DFT results

Q: What does r²SCAN give for the In(Cd) defect in wurtzite CdS in P6_3mc (1/18 substitution)?
A: The lattice constant a is 4.176 Å, the cell parameter along the c axis is 6.812 Å, the average distance from the dopant site to its 4 nearest neighbors is 2.559 Å and the relative variation of the volume per atom is 0.976 %.

Q: What does r²SCAN give for Bi2Li9Sb in Immm?
A: The lattice constant a is 4.707 Å, the lattice parameter b is 6.635 Å, the cell parameter along the c axis is 14.12 Å, the crystal density is 4.536 g/cm^3, the average nearest-neighbor distance is 2.857 Å and the closest atom–atom distance is 2.838 Å.

Task: estimate the PBE result for Bi substituting for Cd in Mg2CdZnO4 in R3m (1 in 4).
Answer: lattice constant a 3.123 Å, cell parameter along the c axis 31.37 Å, average distance from the dopant site to its 6 nearest neighbors 2.426 Å and relative variation of the volume per atom 2.860 %

Task: estimate the PBE result for Sn2GeSi in R3m.
Answer: lattice constant a 4.310 Å and cell parameter along the c axis 21.67 Å

Task: estimate the PBE result for orthorhombic BaCl2 in Pnma.
Answer: lattice constant a 7.966 Å, lattice parameter b 4.810 Å, cell parameter along the c axis 9.534 Å, crystal density 3.787 g/cm^3, average nearest-neighbor distance 3.140 Å and closest atom–atom distance 3.109 Å
Experimentally, it has a = 7.878, b = 4.736, c = 9.436 Å (polycrystal, 295 K, X-ray diffraction, on the paper's own axes) and a density of 3.9 g/cm³ (298 K).

Q: What does PBE give for D023 Al3Ti?
A: The lattice constant a is 3.898 Å, the cell parameter along the c axis is 16.67 Å, the crystal density is 3.378 g/cm^3, the average nearest-neighbor distance is 2.757 Å and the closest atom–atom distance is 2.756 Å.
In the lab, it shows a = 5.435, c = 8.577 Å (tetragonal). In the lab, Al3Ti (tetragonal, I4/mmm) shows a density of 3.37 g/cm³.

Task: estimate the PBE result for the Hf(Ti) defect in TiZr3N4 in Pm-3m (1/4 substitution).
Answer: lattice constant a 4.541 Å, average distance from the dopant site to its 6 nearest neighbors 2.267 Å and relative variation of the volume per atom 1.002 %

Task: estimate the PBEsol result for Ag3CsS2 in C2/m.
Answer: lattice constant a 15.82 Å, lattice parameter b 4.247 Å, cell parameter along the c axis 8.972 Å, crystal density 6.230 g/cm^3, average nearest-neighbor distance 2.645 Å and angle β between the conventional lattice vectors a and c 112.9 °
As measured, Ag3CsS2 (C2/m) has a = 16.175, b = 4.325, c = 8.98 Å (Guinier powder X-ray diffraction, on the paper's own axes).

Task: estimate the PBEsol result for Al2SbAs in P-4m2.
Answer: lattice constant a 4.190 Å and cell parameter along the c axis 5.926 Å

Q: What does PBEsol give for AgZn in R-3m?
A: The lattice constant a is 2.841 Å, the cell parameter along the c axis is 13.14 Å, the crystal density is 9.390 g/cm^3, the average nearest-neighbor distance is 2.737 Å and the avg. distance from Ag to its 12 NNs is 2.789 Å.

Q: What does PBEsol give for NbTaTi2B8 in Pmmm?
A: The lattice constant a is 3.057 Å, the lattice parameter b is 5.297 Å, the cell parameter along the c axis is 6.460 Å, the crystal density is 7.240 g/cm^3, the average nearest-neighbor distance is 1.974 Å and the avg. distance from Ti to its 12 NNs is 2.359 Å.

Task: estimate the r²SCAN result for MoPO5 in P4/n.
Answer: lattice constant a 6.207 Å and cell parameter along the c axis 4.235 Å
When it is measured, a = 6.177, c = 4.293 Å.

Task: estimate the PBEsol result for CoPd in Pmmm.
Answer: lattice constant a 2.645 Å, lattice parameter b 3.540 Å, cell parameter along the c axis 8.138 Å, crystal density 10.81 g/cm^3, average nearest-neighbor distance 2.468 Å and closest atom–atom distance 2.313 Å

Q: What does PBEsol give for the Se(As) defect in arsenopyrite FeAsS (1/12 substitution)?
A: The lattice constant a is 5.664 Å, the lattice parameter b is 5.583 Å, the cell parameter along the c axis is 5.685 Å, the average distance from the dopant site to its 4 nearest neighbors is 2.374 Å and the relative variation of the volume per atom is 0.425 %.

Q: What does r²SCAN give for the Ga(Si) defect (next to 4 Pt, 3 Ti and 2 Zr) in Pt2TiZrSi2 in Pmn2_1 (1/8 substitution)?
A: The lattice constant a is 3.867 Å, the lattice parameter b is 6.511 Å, the cell parameter along the c axis is 7.488 Å, the average distance from the dopant site to its 9 nearest neighbors is 2.662 Å and the relative variation of the volume per atom is 0.729 %.

Q: What does PBE give for the Mo(Nb) defect in full-Heusler AlFe2Nb (1/8 substitution)?
A: The lattice constant a is 5.898 Å, the average distance from the dopant site to its 8 nearest neighbors is 2.521 Å and the relative variation of the volume per atom is -0.483 %.